r2SCAN+U gives Al₂NiBe₂GeO₈ (#14) an average volume per atom of 9 Å3/atom.

r²SCAN predicts that NiVB₃ (#51) has an average volume per atom of 8 Å3/atom.

r²SCAN gives a PbAl₃CdAs₅(1 0 1) slab (#1) (remark: may be polar) a surface energy of 0.8 J/m².

r²SCAN predicts that Ni8Cu3ZnGa2Ge5 (P1) has a mass density of 8.21 g/cm3, an energy above the lowest-energy combination of other phases of 36 meV/atom, an energy of cohesion of 4.19 eV atom⁻¹ and a density of states at the Fermi level of 0.45 per eV per atom.

r²SCAN gives Al₂Fe₃MnWV (#160) a rigidity modulus of 163 GPa and a modulus of elasticity of 403 GPa.

r2SCAN+rVV10 gives BiLiNa₂O₄ (#13) a rigidity modulus of 49 GPa and a modulus of elasticity of 121 GPa.

r²SCAN gives RhCoGe₂ (#14) a mass density of 9.01 g/cm3, an energy above the lowest-energy combination of other phases of 11 meV/atom, an energy of cohesion of 4.80 eV atom⁻¹ and a density of states at the Fermi level of 0.07 per eV per atom.

r2SCAN+rVV10 gives RhLa₃Te₃ (#214) a K0 of 39 GPa.

HSE06+TS (on r2SCAN+D4's structures) predicts that B₂TeO₆ (#2) (scheme: MBD, parts: layers) has a HSE06+TS exfoliation energy of 20.9 meV Å⁻².

the study of a defect (r2SCAN+rVV10, along one configuration coordinate) gives P on S's site in BiW2S4Cl3 (P312) a width of the acceptor-related luminescence band at room temperature of 0.16 eV.

r²SCAN predicts that Rh₃NaGeO₈ (#166) has a magnetic moment per atom of 0.0 Bohr magnetons per atom.

r²SCAN predicts that BiI₃O₉ (#14) has a K0 of 31 GPa.

r²SCAN gives Cu2AuZn2 (I4/mmm) a mass density of 11.17 g/cm3, an energy above the lowest-energy combination of other phases of 10 meV/atom, an energy of cohesion of 2.95 eV atom⁻¹ and a density of states at the Fermi level of 0.25 per eV per atom.

PBEsol gives LiCo2Ni6Ga9As2 (P2/m) a rigidity modulus of 67 GPa and a modulus of elasticity of 172 GPa.

r²SCAN predicts that IrCa₂Si₃ (#191) has a mass density of 4.79 g/cm3, an energy above the lowest-energy combination of other phases of 74 meV/atom, an energy of cohesion of 4.89 eV atom⁻¹ and a density of states at the Fermi level of 0.43 per eV per atom.

r²SCAN gives a CaCu5-type Ni₅La(303̄1) slab (#191) a vacuum work function of 3.7 eV. Experimentally, Ni5La (phase not stated) has a work function of 3.47 eV (1200 to 1450 K, thermionic, at maximum emission current, thermionic emission).

r²SCAN predicts that Pd₅Y₂Si₂ (#123) has an average volume per atom of 17 Å3/atom.

r²SCAN gives Ti₃Bi₃O₁₁ (#201) a magnetic moment per atom of 0.0 Bohr magnetons per atom.

r²SCAN predicts that YSn2O3Cl (P4/nmm) has a magnetic moment per atom of 0.0 Bohr magnetons per atom.

DD-r2SCANH with spin-orbit coupling gives ZnCd₅O₆ (#12) a theoretical Eg of 1.5 eV. Experiment gives ZnCd5O6 (alloy, Fm-3m) a band gap of 1.09 eV (film, ARPES).

r2SCAN+rVV10 predicts that Ba2W3S8 (P321) has a mass density of 5.63 g/cm3, an energy above the lowest-energy combination of other phases of 115 meV/atom and an energy of cohesion of 5.45 eV atom⁻¹.

PBEsol predicts that NbZrLiN₃ (#63) has a ΔHf of -1.4 eV atom⁻¹.

r2SCAN+rVV10 predicts that Sr3As2O (P4/mbm) has a ΔHf of -1.8 eV atom⁻¹.

r²SCAN gives ordered Hf₀.₅Ti₀.₅Ir₃ (#225) a ΔHf of -0.8 eV atom⁻¹.